Simulation summary

cubic PbTiO3 in Pm-3m, #221 / PBE+U / V/N 13 A^3/atom; vs lab value: PbTiO3 (P4mm): volume = 12.68 Å³/atom (298 K, diffraction)
Pt1 Se2, two-dimensional structure / PET-OMat-S (machine-learned potential) / average in-plane Young's modulus of the sheet 54.73 N/m
ordered Sn0.75Ge0.25O2 in C2/m, #12, +1.5% biaxial strain parallel to (010) / LDA / electron effective mass 0.16 m₀
ordered CdS0.5Se0.5, two-dimensional structure / WC (remark: without LO-TO splitting) / maximum zone-center phonon frequency (no LO-TO splitting) 231 cm-1
Al2 Pd1 Si2 in P-3m1, #164 / PET-OMat-S (machine-learned potential) / bulk elastic modulus 88 GPa
Al2 As1 Bi1 in P3m1, #156 / PBEsol (remark: doubtful) / elastic stiffness c44 22.04 GPa / VRH Poisson's ratio 0.301 / longitudinal sound velocity vl (polycrystalline) 4.118 km/s / isotropic aggregate VS 2.197 km/s / θD from the mean sound velocity 243.1 K
ZnSnO3 in P2/c, -2% biaxial strain in the (001) plane / r2SCAN / energy difference ΔE with respect to the unstrained lattice 7.387 meV/atom / average in-plane normal stress (+ tensile, − compressive) -5.463 GPa
O2 Ti1 in P4_2/nmc, #137 / GW (G0W0@PBE) / theoretical bandgap 3.8 eV; vs lab value: O2 Ti1 (phase not stated): band gap = 3.1 eV (298 K)
B4 Mo1 Ta1 in Pmmm, #47 / PBEsol / formation enthalpy -0.5 eV atom⁻¹
Br1 Cl1 Cs1 I1 Sn1 in P4/mmm, #123, uniaxial strain ∥ [100]: +1.2% / PBE (remark: doubtful) / energy difference ΔE with respect to the unstrained lattice 0.649 meV/atom
CdHgS2 in P3m1, +2% uniaxial strain along [11-20] / HSE03 / theoretical direct gap Eg,dir 0.874 eV
Co3 Fe13 in P4/mmm, #123 / r2SCAN (remark: doubtful: it includes the strain energy of another functional's geometry) / formation enthalpy -0.1 eV atom⁻¹
MgAgAs-type ScAuSn / r2SCAN / V/N 23 A^3/atom; vs lab value: volume = 22.04 Å³/atom (diffraction)
Pb4C3Ge in P-43m / r2SCAN / bulk elastic modulus 71 GPa
ordered Mg0.2Zn0.8O in R-3m, #166 / LDA / electron effective mass 0.22 m₀
Al2 Ga2 In1 N6 Sc1 in Cm, #8, -0.5% biaxial strain parallel to (100) / r2SCAN / V/N 12 A^3/atom